DFT results

Calculations on β-SrBr₂ (Fm3̄m) with DFT-PBEsol yield a volume of 32.6 Å³/atom. In experiments on SrBr2 (P4/n), the volume is 32.22 Å³/atom (diffraction).
Calculations on CsTlPb₂Cl₆ (R3) with PET-MAD-S 1.6 (machine-learned potential) yield a bulk modulus of 20 GPa.
Calculations on BaMgOS (P6₃mc) with PBEsol+U+D4 yield an elastic constant C13 of 44.73 GPa, an elastic constant C33 of 78.33 GPa, an elastic constant C44 of 31.07 GPa, a Poisson's ratio (Hill average) of 0.317, a longitudinal speed of sound in a polycrystal of 4.840 km/s and a transverse speed of sound in a polycrystal of 2.506 km/s.
Calculations on CuPt-ordered InAlP₂ (R3m) (-1% biaxial strain in the (0001) plane) with DFT-HSE06 yield a theoretical band gap of 1.97 eV. In experiments on In0.5Al0.5P (zincblende random alloy, F-43m), the smallest direct gap is 2.6 eV (film, low-temperature optical absorption).
With r2SCAN+SOC, we obtain for Pd₇Cd (Fm3̄m) a volume of 15.4 Å³/atom.
Calculations on PbGeTe3 (P-31m) with rVV10 yield a volume of 34.0 Å³/atom.
Calculations on chi-WCo₃ (-3% biaxial strain in the (0001) plane, other dimensions held) with DFT-HSE06 yield a theoretical band gap of 0.00 eV.
Calculations on InGaAl₆N₈ (P3m1) with HISS yield a theoretical smallest direct gap of 3.027 eV.
With PBEsol+DMFT, we obtain for CaTiPt2In (I-4m2) a largest lasting moment of a d shell in the paramagnet of 0.343 μB, a largest instantaneous moment of a d shell of 1.650 μB and a mass enhancement of the quasiparticles of 1.182.
Calculations on NaHgSbTe4 (I-4) with DFT (LDA) yield a volume of 34.1 Å³/atom.
With DFT-r2SCAN, we obtain for Ba₂MgP₂ (Cmc2₁) a static dielectric constant of 16.0.
Calculations on Ba2HgSOBr2 (Cm) with HISS+SOC yield a theoretical band gap of 4.45 eV.
Calculations on B3 MgTe (+4.5% shear strain between [001] and [110]) with DFT-PBEsol yield a static dielectric constant of 8.0. In experiments on unstrained MgTe (β, wurtzite, P63mc), the static permittivity is 6.1.
With DFT-HSE06, we obtain for Cu2HgGeS2Te2 (Fmm2) (-1.6% biaxial strain in the (010) plane) a volume of 23.9 Å³/atom.
With DFT-HSE06, we obtain for HfZrTa2N2 (Imma) a volume of 14.2 Å³/atom.
Calculations on SrAu (R3̄m) with DFT-PBEsol yield a formation energy of -0.57 eV/atom.
Calculations on LaCo₄Al₃ (R3̄m) (on the lattice of LaPt4Al3) with DFT-PBEsol yield a density of states within about 0.2 eV of the Fermi level of 1.156 states/eV per atom.
With DFT-r2SCAN, we obtain for WAl (Fd-3m) a lowest optical phonon at the zone centre (negative if imaginary) of 157.0 cm⁻¹ and an electrons' mean free path at 300 K of 15.72 nm.
With DFT-r2SCAN, we obtain for Al3P2Bi (P-4m2) a volume of 23.9 Å³/atom.
With DFT-PBEsol, we obtain for Cu₃Sb (P6₃/mmc) a density of states within about 0.2 eV of the Fermi level of 0.261 states/eV per atom.
With DFT-r2SCAN, we obtain for BaSr₃Zn₄In₄ (Pm) a density of states within about 0.4 eV of the Fermi level of 0.504 states/eV per atom.
With DFT-PBEsol, we obtain for Mg₂STe (R3m) (+3% shear strain between [1-100] and [0001]) a lowest optical phonon at the zone centre (negative if imaginary) of 24.90 cm⁻¹, a mean electronic relative permittivity of 5.077 and a long-wavelength refractive index (mean over directions) of 2.253.
Calculations on LiCdInSe₃ (Cm) (+2.4% biaxial strain in the (001) plane) with DFT-r2SCAN yield a lowest optical phonon at the zone centre (negative if imaginary) of 49.97 cm⁻¹, a mean electronic relative permittivity of 5.778 and a long-wavelength refractive index (mean over directions) of 2.404.
Calculations on Ca₂BrF₃ (Pn3̄m) with DFT-HSE06 (remark: doubtful) yield a hole mass (harmonic mean over directions) of 1.090 m_e.
With DFT-r2SCAN, we obtain for SrCaPtCu (F4̄3m) (on the lattice of SrCaPtAu) (remark: without LO-TO splitting) a highest zone-center phonon frequency of 173 cm-1.
Calculations on AlVO₄ (Cmcm) with DFT-PBEsol yield a highest zone-centre vibration of the computed cell of 978.0 cm⁻¹, a hole mass (harmonic mean over directions) of 1.870 m_e, a shear modulus (Hill average) of 70.16 GPa, a Young's modulus (Hill average) of 174.6 GPa, a Poisson's ratio (Hill average) of 0.244 and a longitudinal speed of sound in a polycrystal of 7.546 km/s.
Calculations on NbZn₂Ga (P4/mmm) with PBEsol+DMFT yield a theoretical band gap of 0.00 eV.
Calculations on HfSn3Zr4N2 (Fmmm) with DFT-r2SCAN yield a formation energy of -0.43 eV/atom.
With DFT-r2SCAN, we obtain for Ga₃Al₂Bi₂Sb₃ (C2) a volume of 30.2 Å³/atom.
Calculations on Ga₂Se₂Te (I4₁md) (-1% uniaxial strain along [001]) with DFT (LDA) (remark: doubtful: the result may owe much to the strain of another method's geometry) yield a theoretical band gap of 1.59 eV.
With DFT (LDA), we obtain for HfTiSe4 (P2/m) a volume of 21.5 Å³/atom.
Calculations on Sc₃GaInN₅ (Imm2) with DFT-HSE06 yield a highest zone-centre vibration of the computed cell of 670.9 cm⁻¹.